How well do first-principles methods describe AgAuF4 (I4/mcm)?

Lattice constant a. Calculations give 5.702 Å with DFT-r2SCAN, 5.899 Å with DFT-PBE, 5.705 Å with DFT-PBEsol and 5.522 Å with DFT (LDA). Measurements give 5.791 Å (synchrotron powder XRD) and 5.791 Å (diffraction).

Volume. Calculations give 14.83 Å³/atom with vdW-DF3-opt2, 14.49 Å³/atom with DFT-PBEsol, 14.71 Å³/atom with DFT-r2SCAN, 15.26 Å³/atom with PBE+D3(BJ), 14.8 Å³/atom with vdW-DF-cx, 15.09 Å³/atom with PET-OMat-S+D3(BJ) (machine-learned potential), 15.82 Å³/atom with DFT-HSE06, 13.99 Å³/atom with PBEsol+D3(BJ), 15.77 Å³/atom with SevenNet-l3i5 (machine-learned potential), 15.86 Å³/atom with DFT-PBE, 14.8 Å³/atom with PET-MAD-S 1.6 (machine-learned potential), 14.32 Å³/atom with r2SCAN+rVV10, 15.02 Å³/atom with rev-vdW-DF2 and 15.75 Å³/atom with PBE0. Measurements give 15.12 Å³/atom (diffraction).

Lattice constant c. Calculations give 10.59 Å with DFT (LDA), 10.94 Å with DFT-PBE, 10.77 Å with DFT-r2SCAN and 10.69 Å with DFT-PBEsol. Experiment gives 10.817 Å (synchrotron powder XRD).